{"formula": "H-phase Ti2CS (11-20) surface", "case": "6.3 Å thin film", "xc": "DFT-PBEsol", "DOS near EF (about ±0.2 eV) [states/eV per atom]": 0.526}
{"formula": "HfZrSe4", "case": "neutral zirconium monovacancy (V_Zr) in a sheet, 24-atom supercell", "xc": "DFT-r2SCAN", "remark": "doubtful", "total spin moment ms of the cell [Bohr magnetons]": 2}
{"formula": "GaAlP2", "sg": "#156", "case": "neutral interstitial hydrogen (H_i), 36-site supercell, all Δμ = 0 relative to the elemental phases", "xc": "DFT-PBEsol", "formation energy E_f [eV]": 1.9}
{"formula": "PtNiGeSi", "sg": "#99", "xc": "DFT-PBEsol", "V/N [Å³ per atom]": 14}
{"formula": "beta-Si3N4", "sg": "P63/m", "experimental value": "volume 10.42 Å³/atom (diffraction)", "xc": "DFT-PBEsol", "V/N [Å³ per atom]": 11}
{"formula": "Sb3GaSe2Te4", "sg": "Cm", "case": "sheet, 2 layers", "xc": "DFT-PBEsol", "remark": "doubtful", "E_vac − E_CBM [eV]": 4.5}
{"formula": "AgHF2 (11-20) surface", "sg": "#166", "case": "5.5 Å thin film", "xc": "DFT-PBEsol", "surface energy per unit area [J m⁻²]": 0.2}
{"formula": "MoTaTe4", "sg": "#187", "case": "antimony substituting for molybdenum (Sb_Mo), on 1 of 4 sublattice sites", "xc": "r2SCAN+rVV10", "remark": "doubtful: the cells may differ in a second way, such as a distortion that only some of them made, so their differences needn't come from the stated change", "DOS near EF (about ±0.4 eV) [states/eV per atom]": 0.574}
{"formula": "Co2Cu2Al (110) surface", "sg": "#44", "case": "6.2 Å thin film", "xc": "rVV10", "calculated band-gap energy [eV]": 0.0}
{"formula": "ZrSiC2", "sg": "#186", "xc": "DFT-HSE06", "calculated min. direct gap [eV]": 1.618}
{"formula": "Ge4SSe7", "sg": "#5", "case": "neutral antisite sulfur on the selenium sublattice (S_Se) (site 3 of 4), 36-atom supercell", "xc": "DFT-PBEsol", "calculated widest band gap in the vicinity of the Fermi level [eV]": 1.742, "calculated gap between the highest occupied and lowest unoccupied levels [eV]": 1.742}
{"formula": "AlGaF6", "sg": "R-3", "xc": "r2SCAN+D4", "calculated band-gap energy [eV]": 6.7}